Simulation summary

compound & symmetry & system & method & remark & result & experiment \\
\hline
Mn$_2$FeS$_4$ & C2/m & - & r²SCAN & doubtful: the cell isn't fully relaxed & volume 16.6 Å³/atom & - \\
Ir5CoAl4 & P4/mmm & at 10 GPa & PBEsol & - & density of states within about 0.2 eV of the Fermi level 0.505 states/eV per atom; spin polarisation near the Fermi level -58.10 %; largest spin moment on one atom 1.915 μB & - \\
Pd$_3$Pt$_3$Y$_2$ & Pmmm & - & PBEsol & - & density of states within about 0.2 eV of the Fermi level 0.723 states/eV per atom & - \\
CoGe$_2$ & C2/m & +1% biaxial strain parallel to (001) & SevenNet-0 (machine-learned potential) & - & energy relative to the unstrained cell 0.821 meV/atom; mean in-plane stress, positive in tension 0.909 GPa & - \\
Co$_8$Mn$_4$VTa$_3$ & Pm-3m & +1% biaxial strain parallel to (111) & PBEsol & - & lattice constant a 5.850 Å; density 10.66 g/cm³; mean distance to the nearest neighbour 2.491 Å; shortest distance from Co to its first shell of neighbours 2.457 Å; longest distance from Co to its first shell of neighbours 2.990 Å; strain normal to the (111) plane -0.716 % & - \\
Cd$_3$Sn$_2$Se$_3$Te$_2$ & R3m & - & PBEsol & - & formation energy -0.28 eV/atom & - \\
MgAg2SnSe4 & I-42m & +0.75% biaxial strain in the (110) plane & TPSSh & - & computed smallest direct gap 0.851 eV & - \\
ZnInGeAs3 & Cm & - & MACE-MPA-0 (machine-learned potential) & - & volume 25.6 Å³/atom & - \\
CrNa$_3$O$_4$ & I-42m & - & PBEsol & - & density 2.811 g/cm³; mean distance to the nearest neighbour 1.964 Å; lattice constant a 5.797 Å; lattice constant c 6.503 Å; mean distance from the Na site to its 4 nearest neighbours 2.396 Å & - \\
VRbBr$_6$ & F-43m & at the lattice parameters of CsVBr$_6$ & TASK & - & computed smallest direct gap 0.847 eV & - \\
NiReBa$_2$O$_6$ & Fm-3m & - & r²SCAN & - & net magnetic moment 0.30 μB/atom & saturation moment per atom = 0.1 μB \\
Ga5In3N5As3 & Pm & - & PBEsol & - & density of states within about 0.4 eV of the Fermi level 0.200 states/eV per atom & - \\
AuCu3-type Sn$_3$Y & Pm-3m & - & HSE12s & - & computed band gap 0.00 eV & - \\
C$_{16}$Co$_3$CrNO$_{14}$ & P2$_1$/m & 4 GPa & HSE06 & - & computed band gap 2.88 eV & - \\
MnCuO$_2$ & P-1 & -2% biaxial strain parallel to (001) & SCAN & - & net magnetic moment 0.00 μB/atom & - \\
HfO$_2$ & Pmn2$_1$ & +3.38% shear, axes [100] and [010] & M06-2X & - & computed band gap 8.52 eV & unstrained HfO2 (phase not stated): band gap = 5.5 eV \\